Computed values

tetragonal ScMnAl [P4/nmm, #129] by r2SCAN+rVV10 => V/N 18.6 Å³ per atom
cubic MgV3O4 [Pm-3m, #221] by r2SCAN+U => V/N 9.9 Å³ per atom
Mn3SiB [P-6m2] by r²SCAN => V/N 11.7 Å³ per atom
rhombohedral Sr2LaO3 [R-3m, #166] by r²SCAN => V/N 19.6 Å³ per atom
FeN [P42/mnm] by r²SCAN => V/N 11.6 Å³ per atom [experiment: FeN (F-43m): volume = 9.99 Å³/atom (diffraction)]
La3Ag3Al2 [Cmcm] by r²SCAN => V/N 25.5 Å³ per atom
Sr2Ca2Ru5Os3As8 [P2] by r²SCAN => V/N 19.1 Å³ per atom
FeCN3H6S2 [C2/c] by HSE06+D3 => V/N 12.2 Å³ per atom